Computed values

* ordered NiP$_{0.5}$As$_{0.5}$ [No. 187], +2% isotropic strain within the (0001) plane: PBEsol lattice constant a 3.567 Å, length of lattice vector c 4.828 Å, mass per unit volume 6.971 g/cm³, average nearest-neighbor distance 2.367 Å, shortest center-to-vertex distance in the Ni coordination polyhedron 2.346 Å, distance from nickel to the furthest atom in its first coordination sphere 2.482 Å
* AuSbTe$_2$ [No. 160]: PBE lattice constant a 4.232 Å, length of lattice vector c 21.50 Å, mass per unit volume 8.571 g/cm³, average nearest-neighbor distance 2.910 Å, shortest center-to-vertex distance in the Te coordination polyhedron 2.818 Å, distance from tellurium to the furthest atom in its first coordination sphere 3.347 Å
* cubic ZrO$_2$: PBE lattice constant a 5.117 Å, mass per unit volume 6.110 g/cm³, average nearest-neighbor distance 2.216 Å; vs experimental value: a = 5.11 Å (cubic), density 5.89 g/cm³ (cubic, single crystal)
* ordered MoSe$_{1.5}$Te$_{0.5}$ [No. 156], uniaxial strain ε = +1% along [11$\bar{2}$0]: PBE+D3(BJ) lattice constant a 3.335 Å, length of lattice vector c 12.94 Å, mass per unit volume 7.371 g/cm³, average nearest-neighbor distance 2.560 Å, shortest center-to-vertex distance in the Se coordination polyhedron 2.526 Å, distance from selenium to the furthest atom in its first coordination sphere 2.546 Å
* PbTaTe3 [P63/mmc], at 1 GPa: PBEsol lattice constant a 7.574 Å, length of lattice vector c 5.708 Å, mass per unit volume 9.030 g/cm³, average nearest-neighbor distance 2.920 Å, shortest center-to-vertex distance in the Te coordination polyhedron 2.781 Å, distance from tellurium to the furthest atom in its first coordination sphere 2.781 Å
* Ge$_2$Bi$_2$Te$_5$ [No. 160], +1% isotropic strain within the (0001) plane: rev-vdW-DF2 lattice constant a 4.330 Å, length of lattice vector c 53.52 Å, mass per unit volume 6.884 g/cm³, average nearest-neighbor distance 3.000 Å, shortest center-to-vertex distance in the Ge coordination polyhedron 2.862 Å, distance from germanium to the furthest atom in its first coordination sphere 2.870 Å; vs experimental value: unstrained Ge2Bi2Te5 (trigonal, P-3m1): density 7.17 g/cm³ (293 K, calculated from lattice parameters)
* CaAl$_2$HfO$_6$ [No. 155], pressurized to 3 GPa: PBEsol lattice constant a 5.197 Å, length of lattice vector c 12.43 Å, mass per unit volume 6.316 g/cm³, average nearest-neighbor distance 1.927 Å, shortest center-to-vertex distance in the O coordination polyhedron 1.850 Å, distance from oxygen to the furthest atom in its first coordination sphere 2.040 Å
* Pd$_2$CuPb [No. 187], pressurized to 4 GPa: r2SCAN lattice constant a 3.113 Å, mass per unit volume 11.76 g/cm³, average nearest-neighbor distance 2.648 Å, avg. NN distance at the Pb site (12 neighbors) 2.954 Å
* rock-salt ScN [No. 225]: PBEsol lattice constant a 4.473 Å, mass per unit volume 4.377 g/cm³, average nearest-neighbor distance 2.236 Å, shortest center-to-vertex distance in the N coordination polyhedron 2.236 Å, distance from nitrogen to the furthest atom in its first coordination sphere 2.236 Å; vs experimental value: a = 4.509 Å (diffraction), density 4.2 g/cm³
* Ru$_5$Si$_3$ [No. 55], -0.8% isotropic strain within the (001) plane: PBEsol lattice constant a 5.166 Å, lattice constant b 9.690 Å, length of lattice vector c 4.042 Å, mass per unit volume 9.677 g/cm³, average nearest-neighbor distance 2.417 Å, shortest center-to-vertex distance in the Si coordination polyhedron 2.353 Å
* ordered W$_{0.5}$Mo$_{0.5}$S$_{0.5}$Se$_{1.5}$ [No. 31]: PBE+D3(BJ) lattice constant a 3.245 Å, lattice constant b 12.62 Å, length of lattice vector c 5.615 Å, mass per unit volume 7.926 g/cm³, average nearest-neighbor distance 2.487 Å, shortest center-to-vertex distance in the W coordination polyhedron 2.525 Å
* CrVO3 [R32], +2% biaxial strain in the (0001) plane: PBE lattice constant a 5.022 Å, length of lattice vector c 13.80 Å, mass per unit volume 4.990 g/cm³, average nearest-neighbor distance 1.984 Å, shortest center-to-vertex distance in the O coordination polyhedron 1.981 Å, distance from oxygen to the furthest atom in its first coordination sphere 2.054 Å
* Hf$_2$ZrNiSi$_4$ [No. 6], uniaxial strain ε = +2% along [010]: r2SCAN lattice constant a 5.097 Å, lattice constant b 3.828 Å, length of lattice vector c 6.778 Å, mass per unit volume 7.905 g/cm³, average nearest-neighbor distance 2.487 Å, shortest center-to-vertex distance in the Si coordination polyhedron 2.289 Å
* La$_2$Ti$_2$O$_7$ [No. 36]: PBE lattice constant a 3.903 Å, lattice constant b 25.84 Å, length of lattice vector c 5.672 Å, mass per unit volume 5.640 g/cm³, average nearest-neighbor distance 1.981 Å, shortest center-to-vertex distance in the La coordination polyhedron 2.414 Å; vs experimental value: La2Ti2O7 (monoclinic layered perovskite, P21): density 5.78 g/cm³ (theoretical density from unit cell)
* ErSi$_2$ [No. 191]: PBEsol lattice constant a 4.008 Å, length of lattice vector c 3.825 Å, mass per unit volume 6.971 g/cm³, average nearest-neighbor distance 2.544 Å, shortest center-to-vertex distance in the Si coordination polyhedron 2.314 Å, distance from silicon to the furthest atom in its first coordination sphere 2.314 Å; vs experimental value: a = 3.79, c = 4.085 Å (AlB2 type), density 7.257 g/cm³ (X-ray)
* AgCuAu$_2$Sn$_2$ [No. 71], +1% isotropic strain within the (010) plane: PBE lattice constant a 4.068 Å, lattice constant b 4.219 Å, length of lattice vector c 13.98 Å, mass per unit volume 11.11 g/cm³, average nearest-neighbor distance 2.796 Å, shortest center-to-vertex distance in the Sn coordination polyhedron 2.808 Å
* stannite Cu$_2$HgSiTe$_4$ [No. 121]: PBEsol lattice constant a 6.101 Å, length of lattice vector c 11.77 Å, mass per unit volume 6.568 g/cm³, average nearest-neighbor distance 2.580 Å, shortest center-to-vertex distance in the Hg coordination polyhedron 2.826 Å, distance from mercury to the furthest atom in its first coordination sphere 2.826 Å; vs experimental value: a = 6.092, c = 11.831 Å (tetragonal), density 6.5416 g/cm³ (tetragonal, calculated from X-ray cell)
* GaAlNP [No. 25], +1% isotropic strain within the (001) plane: PBEsol lattice constant a 3.523 Å, lattice constant b 3.566 Å, length of lattice vector c 4.839 Å, mass per unit volume 3.871 g/cm³, average nearest-neighbor distance 2.070 Å, shortest center-to-vertex distance in the Ga coordination polyhedron 2.072 Å
* NdCrSO$_6$ [No. 163]: PBE+U lattice constant a 4.948 Å, length of lattice vector c 9.941 Å
* CdHgZr2S6 [R32], -1.6% biaxial strain in the (0001) plane: PBEsol lattice constant a 6.501 Å, length of lattice vector c 17.89 Å, mass per unit volume 5.232 g/cm³, average nearest-neighbor distance 2.467 Å, shortest center-to-vertex distance in the Cd coordination polyhedron 2.451 Å, distance from cadmium to the furthest atom in its first coordination sphere 2.451 Å
* Ga7N2P5 [R3m], +0.5% biaxial strain in the (0001) plane: PBEsol lattice constant a 3.690 Å, length of lattice vector c 62.81 Å, mass per unit volume 4.513 g/cm³, average nearest-neighbor distance 2.189 Å, shortest center-to-vertex distance in the Ga coordination polyhedron 1.933 Å, distance from gallium to the furthest atom in its first coordination sphere 2.348 Å
* Al$_5$BN$_3$P$_3$ [No. 8], pressurized to 3 GPa: r2SCAN lattice constant a 12.37 Å, lattice constant b 3.364 Å, length of lattice vector c 8.181 Å, mass per unit volume 2.854 g/cm³, average nearest-neighbor distance 1.938 Å
* Al$_3$B$_5$N$_4$P$_4$ [No. 8], uniaxial strain ε = -1.5% along [100]: PBE+D3(BJ) lattice constant a 12.20 Å, lattice constant b 2.808 Å, length of lattice vector c 11.15 Å, mass per unit volume 2.828 g/cm³, average nearest-neighbor distance 1.709 Å, shortest center-to-vertex distance in the Al coordination polyhedron 1.874 Å
* IrNiGe [No. 194]: PBEsol lattice constant a 4.029 Å, length of lattice vector c 5.441 Å, mass per unit volume 14.05 g/cm³, average nearest-neighbor distance 2.449 Å
* MnNiP2S6, sheet: PBE lattice constant a 5.938 Å, average nearest-neighbor distance 2.145 Å, thickness excluding van der Waals radii 3.173 Å, shortest center-to-vertex distance in the Mn coordination polyhedron 2.594 Å, distance from manganese to the furthest atom in its first coordination sphere 2.594 Å
* Si-XII, pressurized to 2.5 GPa: PBE lattice constant a 9.373 Å, length of lattice vector c 5.600 Å, mass per unit volume 2.627 g/cm³, average nearest-neighbor distance 2.360 Å; vs experimental value: Si (α) at ambient pressure: density 2.33 g/cm³ (298 K)
* MnFe$_2$Co$_4$Ni$_5$ [No. 25], +0.8% isotropic strain within the (001) plane: PBE lattice constant a 3.563 Å, lattice constant b 3.582 Å, length of lattice vector c 10.56 Å, mass per unit volume 8.571 g/cm³, average nearest-neighbor distance 2.494 Å, shortest center-to-vertex distance in the Ni coordination polyhedron 2.485 Å
* Ba$_3$In$_2$O$_6$ [No. 139]: PBEsol lattice constant a 4.183 Å, length of lattice vector c 21.52 Å, mass per unit volume 6.505 g/cm³, average nearest-neighbor distance 2.243 Å, shortest center-to-vertex distance in the In coordination polyhedron 2.073 Å, distance from indium to the furthest atom in its first coordination sphere 2.129 Å; vs experimental value: a = 4.192, c = 21.689 Å (diffraction)
* Cu$_2$CdSnO$_4$ [No. 164], pressurized to 10 GPa: PBEsol lattice constant a 3.258 Å, length of lattice vector c 11.48 Å, mass per unit volume 6.646 g/cm³, average nearest-neighbor distance 1.865 Å, shortest center-to-vertex distance in the Cu coordination polyhedron 1.728 Å, distance from copper to the furthest atom in its first coordination sphere 1.828 Å
* Sc$_5$InN$_6$ [No. 12]: PBE lattice constant a 16.68 Å, lattice constant b 3.224 Å, length of lattice vector c 5.573 Å, mass per unit volume 4.973 g/cm³, average nearest-neighbor distance 2.244 Å, β (conventional cell) 109.3 degrees
* ordered Hf$_{0.5}$Zr$_{0.5}$O$_2$ [No. 59]: PBEsol lattice constant a 3.573 Å, lattice constant b 3.573 Å, length of lattice vector c 10.31 Å, mass per unit volume 8.422 g/cm³, average nearest-neighbor distance 2.072 Å, shortest Zr nearest-neighbor distance 2.071 Å
* CdZn$_5$O$_6$ [No. 156]: PBE lattice constant a 3.323 Å, length of lattice vector c 16.32 Å, mass per unit volume 5.696 g/cm³, average nearest-neighbor distance 2.008 Å